Computed values

When the (110) surface of AgInSn2 (space group P4/mmm) (7.0 Å film) is calculated with r2SCAN meta-GGA (remark: doubtful), the E_vac − EF is 4.30 eV.
When Si_{Ge} in trigonal La3GeS2 (space group No. 164) (sublattice concentration 1/4) is calculated with DFT (PBEsol), the mean density of states in a window of roughly ±0.4 eV centred on EF is 0.566 states/eV per atom.
We ran DFT (PBEsol) on Ga_{Co}^0 in hexagonal Ga9Co2Ba (space group No. 191) (24-site supercell, all Δμ = 0 relative to the elemental phases) and found that its E_f is 3.08 eV.
We ran optB86b-vdW on Sb_{Cu} in hexagonal CuCNS (space group No. 186) (sublattice concentration 1/8) (remark: doubtful: it includes the strain energy of another functional's geometry) and found that its energy of substitution is 2.49 eV.
When monoclinic IrCoTa10 (space group No. 12) is calculated with SevenNet-l3i5 (machine-learned potential), the GH is 36.41 GPa, the Young's modulus (Voigt–Reuss–Hill average) is 103.2 GPa, the maximum zone-centre vibrational frequency of the computational cell is 197.0 cm^-1, the formation energy referenced to the Cmmm phases of Ta5Ir and Ta5Co is 1.080 meV/atom, the isotropic Poisson ratio (VRH) is 0.418 and the speed of sound (longitudinal, polycrystalline) is 3.959 km/s.
We ran PET-OMat-S (machine-learned potential) on Rh_{V} in hexagonal VSe (space group No. 194) (sublattice concentration 1/18) (remark: not the ground state) and found that its energy of substitution is 0.63 eV.
We ran PBEsol+SOC on S_{F} in cubic AlNaCs2F6 (space group No. 225) (sublattice concentration 1/24) and found that its total spin moment ms of the cell is 0.999 μ_B, its maximum local spin moment is 0.500 μ_B and its largest single-atom μ_orb (magnitude) is 0.100 μ_B.
When monoclinic ordered Cd0.5Hg0.5S0.25Se0.75 (space group No. 6) is calculated with HISS, the calculated maximum gap around the Fermi energy is 0.991 eV and the calculated energy gap between occupied and unoccupied states is 0.991 eV.
When orthorhombic PdPtFe3Mn (space group No. 25) is calculated with r2SCAN+rVV10, the net magnetization is 2.28 μ_B/atom.
We ran HSEsol on a (100)-oriented surface of orthorhombic ordered Mg0.5Cd0.5S (space group No. 33) (10.6-Å-thick slab) and found that its calculated electronic band gap is 3.21 eV.
We ran PET-OMAD-S (machine-learned potential) on orthorhombic Hf3MgN (space group No. 63) and found that its lowest ω_opt(Γ) (< 0 if imaginary) is 75.91 cm^-1.
When orthorhombic ordered Ba0.75Sr0.25Se0.75Te0.25 (space group No. 47) is calculated with HSE06 hybrid DFT, the calculated electronic band gap is 2.59 eV.
We ran r2SCAN meta-GGA on a (110)-oriented surface of cubic MnW2Ti (space group No. 216) (10.8-Å-thick slab) and found that its net magnetization is 0.33 μ_B/atom.
When a neutral Se interstitial in BaSc2Se4O12 (space group P-1) (38-atom cell) is calculated with B3PW91, the calculated maximum gap around the Fermi energy is 3.907 eV and the calculated energy gap between occupied and unoccupied states is 3.907 eV.
We ran DFT (PBEsol) on a (100)-oriented surface of orthorhombic ordered Hg0.2Zn0.8S0.6Se0.4 (space group No. 44) (5.9-Å-thick slab) and found that its EA is 4.06 eV.
We ran HISS on the (110) surface of CuAl8 (space group I4/mmm) (11.9 Å film) and found that its E_vac − EF is 4.53 eV.
We ran HSE06 hybrid DFT on RbReO4 (space group I41/a) and found that its unit-cell parameter a is 5.965 Å, its unit-cell edge length c is 13.29 Å, its ρ is 4.716 g cm⁻³, its mean nearest-neighbor separation is 1.930 Å and its separation of the closest pair of atoms is 1.720 Å. Experiment gives it a = 5.833, c = 13.258 Å (powder XRD) and a density of 4.99 g/cm³ (H0_4).
When a (0001)-oriented surface of rhombohedral Pt6Y2Si (space group No. 166) (17.3-Å-thick slab) is calculated with DFT (PBEsol), the surface energy σ is 1.10 J/m².
We ran DFT (PBEsol) on Pt_{Cu} in orthorhombic CuSr2O3 (space group No. 71) (sublattice concentration 1/5) and found that its energy of substitution is 0.11 eV.
When Va_{Si}^0 in tetragonal Au6CaSi2 (space group No. 123) (36-atom host supercell) is calculated with optB88-vdW, the mean density of states in a window of roughly ±0.4 eV centred on EF is 0.326 states/eV per atom.
When tetragonal Ga6Sr (space group No. 125) is calculated with SevenNet-l3i5 (machine-learned potential), the lowest ω_opt(Γ) (< 0 if imaginary) is -42.32 cm^-1.
We ran r2SCAN meta-GGA on Pd substituting for Ir in Y3Ir2AgIn3 (space group P31m) (1 in 6) and found that its energy of substitution is -0.45 eV.
When orthorhombic CrHf2N3 (space group No. 71) is calculated with HSE06 hybrid DFT, the calculated electronic band gap is 0.00 eV.
When RuRhNi2 (space group I-4m2) is calculated with BLYP, the mean density of states in a window of roughly ±0.2 eV centred on EF is 1.092 states/eV per atom and the Fermi velocity averaged over the Fermi surface is 3.381 10⁵ m/s.